Simulation summary

formula & space group & system & expt. & functional & remark & calculated band gap [eV] \\
\hline
Cr₂Ge₃O₉ & #15 & - & - & r2SCAN & - & 2.57 \\
AsK₃S₄ & #62 & - & - & HSE06 & - & 3.33 \\
O₂Si & #198 & - & O2Si (phase not stated): band gap = 9.0 eV (indirect) & r²SCAN0 & - & 8.67 \\
Bi₆Ca₅Cl₆NiO₁₂ & #38 & - & - & r²SCAN+rVV10 & - & 1.76 \\
CuInO & P1 & - & - & r2SCAN & - & 0.00 \\
Pd4Hg5Te & P-4m2 & - & - & HSE06 & - & 0.00 \\
tetragonal CrB & I41/amd & - & CrB (orthorhombic, Bf type, Cmcm): band gap = 0 eV (metallic, no gap) & HSE06 & - & 0.00 \\
Na4WSe4S & P-1 & no spin & - & r2SCAN & - & 1.26 \\
HfIrO₆Pt & #14 & - & - & r2SCAN & - & 0.00 \\
RbTlI2Br2 & Pnna & start: r²SCAN & - & GW (G₀W₀@r²SCAN) & - & 3.76 \\
BeMgO₃Zn & #36 & - & - & r2SCAN & - & 3.15 \\
Ni₉Pt & #123 & - & - & r2SCAN & - & 0.00 \\
MnScTi₂ & #216 & nonmagnetic calculation & - & r2SCAN & - & 0.00 \\
Os2TiGe & Fm-3m & - & - & r2SCAN & - & 0.00 \\
O₃PdSr₂ & #71 & - & - & HSE06 & - & 2.05 \\
Sc2MoMn6 & I41/amd & - & - & r2SCAN & - & 0.00 \\
AlLu₂N₅W & #129 & nonmagnetic calculation & - & r2SCAN & - & 0.77 \\
BNb₅Ru₄ & #12 & - & - & r2SCAN & - & 0.00 \\
Mo6AgC & Cm & - & - & r2SCAN & - & 0.00 \\
N₃Nd₂Zr₃ & #129 & - & - & r2SCAN & 4f levels left out & 0.00 \\
PbSb₂Te₄ & #164 & nonmagnetic calculation & - & r2SCAN & - & 0.00 \\
Mn2CoAl3 & C2/m & - & - & r2SCAN & - & 0.00 \\
Ba₂O₆VW & #225 & - & - & HSE06 & - & 1.37 \\
Cs₄S₅W & #4 & - & - & HSE06 & - & 1.41 \\
SbS2 & C2/m & - & - & G0W0 with spin-orbit coupling & - & 1.70 \\
CuGaN₄PSc & #82 & - & - & HSE06 & - & 2.78 \\
As₆Ge₅PoZn₄ & #216 & - & - & r2SCAN & - & 0.00 \\
InAl2GeO6 & R-3 & - & - & r²SCAN+U & - & 3.57 \\
AuC₄Ta₅ & #166 & - & - & r2SCAN & - & 0.00 \\
CuO₃Sn & #194 & - & - & r²SCAN+U & - & 0.00 \\
Cl₂Pb & #225 & - & Cl2Pb (Pnma): band gap = 4.86 eV (probably a direct gap, at an unstated temperature, from optical spectra, on microcrystals embedded in NaCl) & HSE06 & - & 4.39 \\
F₆NO₆PZr₂ & #109 & start: HSE06 & - & GW (G₀W₀@HSE06) & - & 8.12 \\